CaGa$_4$O$_7$ (space group C2/c), uniaxial strain ε = +1% along [010] by r2SCAN -> conduction-band effective mass 0.36 m_0
CoPd2 (space group Immm), +2.25% biaxial strain in the (001) plane, other dimensions held by r2SCAN -> magnetization M 0.92 μ_B/atom
C$_8$H$_4$As$_2$ (space group P2$_1$/c) by r2SCAN+D3(BJ) -> cell volume per atom 14.8 A^3/atom
Mn$_3$Ge (space group P6$_3$/mmc) by SOGGA -> average DOS within approximately ±0.2 eV of the Fermi level 1.250 states/eV per atom, spin polarisation near the Fermi level 51.63 %, maximum local spin moment 1.469 μ_B; vs measured: ordered moment = 2.4 μB (D0_19, for Mn, 77 K, composition Mn3.4Ge)
MnNi$_5$Zn$_6$ (space group Immm) by r2SCAN -> formation enthalpy -0.23 eV atom⁻¹
KBiSSe (space group R3m), R3m atomic arrangement with 33% mixed pairs by r2SCANh -> calculated E$_{gap}$ 2.07 eV
Mg$_4$CdZnS$_6$ (space group P2/m) by PBEsol -> cell volume per atom 17.6 A^3/atom
WIr$_2$ (space group C2/m), keeping the WCo$_2$ lattice by SCAN+rVV10 -> average DOS within approximately ±0.2 eV of the Fermi level 0.565 states/eV per atom
Li2SiTe3 (space group P31m) by WC (remark: doubtful: it includes the strain energy of another functional's geometry) -> formation enthalpy -0.39 eV atom⁻¹
PdSiSe$_3$ (space group C2/m), uniaxial strain ε = -1% along [100] by HLE17 -> calculated lowest direct bandgap 1.368 eV
Ge$_3$S$_4$Te$_2$ (space group P3m1), -0.5% equibiaxial strain in (0001) by r2SCAN+D3(BJ) -> average DOS within approximately ±0.2 eV of the Fermi level 0.445 states/eV per atom, energy relative to the unstrained structure 0.729 meV atom⁻¹, avg. in-plane stress (+ = tension) -0.876 GPa
PbCdSn$_2$Se$_4$ (space group I4/mmm), keeping the PbCdSn$_2$S$_4$ lattice by r2SCAN -> mean nearest-neighbour distance 2.803 Å, ⟨d$_{NN}$⟩ (Se site, 6-fold coordination) 2.887 Å
HfVSe$_3$Te (space group Pm), keeping the HfTaSe$_3$Te lattice by r2SCAN+rVV10 -> magnetization M 0.22 μ_B/atom
COS (space group R3m), at 1 GPa by HSE06+D3 -> a-axis length 6.013 Å, cell length c 5.739 Å, mass per unit volume 1.665 g cm⁻³, mean nearest-neighbour distance 1.289 Å, minimum distance from O to its nearest neighbors 1.161 Å, longest O–neighbour distance in the first coordination sphere 1.161 Å; vs measured: COS (F0_2, R3m) at ambient pressure: a = 6.21, c = 5.87 Å (below 135 K)
Sr$_2$HfTiO$_6$ (space group P4/mmm) by WC -> cell volume per atom 12.9 A^3/atom
V$_5$CuFe$_4$ (space group P4/mmm) by SevenNet-l3i5 (machine-learned potential) (remark: doubtful: it relaxed to a cell whose proportions differ from the given one's by over 8%) -> formation enthalpy -0.12 eV atom⁻¹
CaScAl6 (space group P4/mmm), +3% biaxial strain in the (001) plane, other dimensions held by PET-OMat-S (machine-learned potential) -> energy relative to the unstrained structure 16.14 meV atom⁻¹, avg. in-plane stress (+ = tension) 4.203 GPa
C$_{18}$H$_8$N$_4$O$_2$ (space group P2$_1$/c), at 2 GPa by rVV10 -> cell volume per atom 8.9 A^3/atom; vs measured: C18H8N4O2 (P21/c) at ambient pressure: volume = 10.16 Å³/atom (296 K, diffraction)
TlHgBr$_3$ (space group Pm$\bar{3}$m) by optB88-vdW -> cell volume per atom 34.3 A^3/atom
Zr$_2$TiVS$_8$ (space group P$\bar{3}$m1), at 1 GPa by HSE06+D3(BJ) -> calculated E$_{gap}$ 0.00 eV
Hf$_5$Au$_3$ (space group P4/mmm), shear strain of +1.5% between the [110] and [001] directions by PBEsol -> average DOS within approximately ±0.2 eV of the Fermi level 0.716 states/eV per atom, energy relative to the unstrained structure 0.864 meV atom⁻¹, shear stress τ 1.047 GPa
C$_{13}$H$_{12}$Cl$_2$N$_2$OZn (space group P$\bar{1}$), at 2 GPa by rVV10 (remark: doubtful: the cell isn't fully relaxed) -> calculated E$_{gap}$ 2.00 eV
Hf$_3$RhMn$_2$Al$_3$ (space group P$\bar{6}$2m) by MACE-MPA-0 (machine-learned potential) (remark: doubtful: it relaxed to a cell whose proportions differ from the given one's by over 8%) -> formation enthalpy -0.49 eV atom⁻¹
PbCd$_3$SeTe$_3$ (space group Pmm2), +1% equibiaxial strain in (001) by WC -> conduction-band effective mass 0.25 m_0